First-principles data

Ag2ZnSiO4 (space group P-3m1) by PBE+D3(BJ) -> D(E) averaged from about 0.2 eV below to about 0.2 eV above EF 0.473 states/eV per atom
Hg2SeTe (space group R-3m, #166) by GGA-PBEsol -> D(E) averaged from about 0.2 eV below to about 0.2 eV above EF 0.570 states/eV per atom, mean carrier speed at the Fermi energy 6.747 10⁵ m/s
SnSTe (space group P-3m1, #164) by optB88-vdW -> D(E) averaged from about 0.2 eV below to about 0.2 eV above EF 0.527 states/eV per atom
Co3PdTe4 (space group P2/m) by GGA-PBE (remark: doubtful) -> D(E) averaged from about 0.2 eV below to about 0.2 eV above EF 0.930 states/eV per atom
fluorite-type cobalt disilicide (space group Fm-3m, #225), -2% isotropic strain within the (001) plane by r²SCAN -> D(E) averaged from about 0.2 eV below to about 0.2 eV above EF 0.318 states/eV per atom, mean carrier speed at the Fermi energy 7.907 10⁵ m/s
GeMo3C3Sn (space group P3m1, #156) by GGA-PBE -> D(E) averaged from about 0.2 eV below to about 0.2 eV above EF 0.518 states/eV per atom
NbWSe3Te (space group P3m1), -1% uniaxial strain along [1-100] by LDA -> D(E) averaged from about 0.2 eV below to about 0.2 eV above EF 0.516 states/eV per atom
B2 LaMg (space group Pm-3m, #221), +1% biaxial strain in (110), no Poisson relaxation by GGA-PBE -> D(E) averaged from about 0.2 eV below to about 0.2 eV above EF 1.081 states/eV per atom, mean carrier speed at the Fermi energy 3.310 10⁵ m/s, strain energy 1.601 meV per atom, average of the two in-plane principal stresses (tension taken as positive) 0.827 GPa
Sr2RuNbO6 (space group I4/m), +1.6% biaxial strain in the (001) plane, other dimensions held by r²SCAN -> D(E) averaged from about 0.2 eV below to about 0.2 eV above EF 0.316 states/eV per atom, spin polarization near the Fermi level -99.90 %, max. atomic spin moment ms 0.800 μB, strain energy 7.524 meV per atom, average of the two in-plane principal stresses (tension taken as positive) 5.731 GPa
B2 nickel monoaluminide by RPBE -> D(E) averaged from about 0.2 eV below to about 0.2 eV above EF 0.442 states/eV per atom, mean carrier speed at the Fermi energy 7.025 10⁵ m/s, shear modulus (VRH average) 66.82 GPa, modulus of elasticity (Hill average) 173.9 GPa, C11 185.8 GPa, C12 126.0 GPa [observed: shear modulus = 71.5 GPa (polycrystal, 295 K), Young's modulus = 184 GPa (293 K), C11 = 199 GPa, C12 = 143.2 GPa (single crystal)]
vanadium(IV) telluride, ultrathin sheet by revPBE (remark: doubtful) -> D(E) averaged from about 0.2 eV below to about 0.2 eV above EF 0.746 states/eV per atom, in-plane ⟨Y2D⟩ 16.36 N/m, max. atomic spin moment ms 1.696 μB
GaAl2 (space group I4/mmm) by GGA-PBEsol (remark: doubtful) -> D(E) averaged from about 0.2 eV below to about 0.2 eV above EF 0.338 states/eV per atom
La2CCl (space group R-3m) by PBE+D3(BJ) -> D(E) averaged from about 0.2 eV below to about 0.2 eV above EF 0.355 states/eV per atom, mean carrier speed at the Fermi energy 5.437 10⁵ m/s
tantalum(IV) telluride, ultrathin sheet by GGA-PBEsol -> D(E) averaged from about 0.2 eV below to about 0.2 eV above EF 0.733 states/eV per atom
HfTiGe2Si2 (space group F222, #22), -1.2% isotropic strain within the (001) plane by r²SCAN -> D(E) averaged from about 0.2 eV below to about 0.2 eV above EF 0.327 states/eV per atom, strain energy 3.887 meV per atom, average of the two in-plane principal stresses (tension taken as positive) -3.464 GPa
CuAl3 (space group C2/m, #12) by r²SCAN -> D(E) averaged from about 0.2 eV below to about 0.2 eV above EF 0.324 states/eV per atom, mean carrier speed at the Fermi energy 11.41 10⁵ m/s, shear modulus (VRH average) 45.65 GPa, modulus of elasticity (Hill average) 119.7 GPa, νH 0.311, aggregate compressional wave velocity VP 6.378 km/s
TiOsP (space group P-62m, #189), -1% isotropic strain within the (10-10) plane by GGA-PBEsol (remark: doubtful: the average over energy may be far from the value at the Fermi level itself, and can even change the other way) -> D(E) averaged from about 0.2 eV below to about 0.2 eV above EF 0.708 states/eV per atom
Ru2Ni2GeSi3 (space group Pm, #6) by PW91 -> D(E) averaged from about 0.2 eV below to about 0.2 eV above EF 0.366 states/eV per atom
TaWO4 (space group Cmmm), +2% biaxial strain in the (001) plane by GGA-PBEsol -> D(E) averaged from about 0.2 eV below to about 0.2 eV above EF 0.432 states/eV per atom
HfMo2Se6 (space group P-3m1, #164) by r2SCAN+rVV10 -> D(E) averaged from about 0.2 eV below to about 0.2 eV above EF 0.337 states/eV per atom
PtPb4 (space group P4/nbm, #125), -1.5% isotropic strain within the (100) plane by GGA-PBEsol -> D(E) averaged from about 0.2 eV below to about 0.2 eV above EF 0.483 states/eV per atom, strain energy 2.781 meV per atom, average of the two in-plane principal stresses (tension taken as positive) -1.183 GPa
Ta3Ge4Si2 (space group C2, #5), +1.5% [010]/[001] shear strain by optB86b-vdW -> D(E) averaged from about 0.2 eV below to about 0.2 eV above EF 0.385 states/eV per atom
GeSSe (space group P3m1) by PBE+D3(BJ) -> D(E) averaged from about 0.2 eV below to about 0.2 eV above EF 0.213 states/eV per atom
HfTi3Si2Ge2 (space group Pmm2, #25) by SCAN -> D(E) averaged from about 0.2 eV below to about 0.2 eV above EF 0.463 states/eV per atom
Pb2ZrNbO6 (space group P4mm, #99) by TPSS -> D(E) averaged from about 0.2 eV below to about 0.2 eV above EF 0.266 states/eV per atom
AgSbSe2 (space group P4/mmm) by LDA -> D(E) averaged from about 0.2 eV below to about 0.2 eV above EF 0.276 states/eV per atom, mean carrier speed at the Fermi energy 4.390 10⁵ m/s
PtNi3Ge4 (space group Pm, #6), +1.5% isotropic strain within the (100) plane by GGA-PBEsol -> D(E) averaged from about 0.2 eV below to about 0.2 eV above EF 0.352 states/eV per atom, average of the two in-plane principal stresses (tension taken as positive) 2.776 GPa
Ge4SnC3 (space group P3m1, #156) by r²SCAN -> D(E) averaged from about 0.2 eV below to about 0.2 eV above EF 0.206 states/eV per atom
TiTa2NbC4 (space group P2/m) by PBEsol+SOC -> D(E) averaged from about 0.2 eV below to about 0.2 eV above EF 0.329 states/eV per atom
LaPd2Sb2 (space group P4/nmm), +1% biaxial strain in the (100) plane by r²SCAN -> D(E) averaged from about 0.2 eV below to about 0.2 eV above EF 0.367 states/eV per atom, strain energy 1.466 meV per atom, average of the two in-plane principal stresses (tension taken as positive) 0.987 GPa
TaNbW2 (space group Pmmm) by LDA (VWN) -> D(E) averaged from about 0.2 eV below to about 0.2 eV above EF 0.720 states/eV per atom, mean carrier speed at the Fermi energy 6.423 10⁵ m/s
HfTaCSi (space group R3m, #160) by LDA -> D(E) averaged from about 0.2 eV below to about 0.2 eV above EF 0.569 states/eV per atom, mean carrier speed at the Fermi energy 4.481 10⁵ m/s